Relaxed structures from a DFT study of 3C-SiC (F-43m) with Zn on 6.25% of the C sites (3.0×10²¹ cm⁻³); periodic array of neutral dopants, at the undoped r2SCAN lattice

They can include metastable forms, forms that only their symmetry keeps from distorting, and reference structures, such as a clean host or a free molecule. Many lattices were held, and may come from another functional.

A doped cell (ZnSi16C15, net moment 2 μB), relaxed in r2SCAN on the undoped crystal's lattice:
{"group": "I-43m", "cell": {"a": 8.713}, "sites": [["C", "6b", 0, 0, 0.5], ["C", "24g", 0.0003, 0.2551, 0.2551], ["Si", "8c", 0.1427, 0.1427, 0.8573], ["Si", "24g", 0.1226, 0.1226, 0.3751], ["Zn", "2a", 0, 0, 0]]}
